| Crystal | Space group | Functional | V/N [A^3/atom] | observed |
|---|---|---|---|---|
| rhombohedral Sb₂Po₂Te | #166 | r²SCAN+rVV10 | 34.1 | - |
| trigonal Mo₃Ge₂ | #150 | r2SCAN meta-GGA | 16.5 | - |
| monoclinic Sc₂SnSe₅ | #12 | r²SCAN+rVV10 | 25.4 | - |
| Cu3Mo2O9 | P-1 | r²SCAN+U+rVV10 | 12.9 | Cu3Mo2O9 (Pna21): volume 13.74 Å³/atom (diffraction) |
| ScAg3Sb2 | R-3m | r²SCAN+rVV10 | 23.4 | - |
| hexagonal ThFe₂GeC | #194 | r2SCAN meta-GGA | 16.2 | - |
| orthorhombic RhSe₂ | #58 | r²SCAN+rVV10 | 19.1 | RhSe2 (Pa-3): volume 17.84 Å³/atom (diffraction) |
| triclinic MoSn₃As₆ | #2 | r²SCAN+rVV10 | 22.4 | - |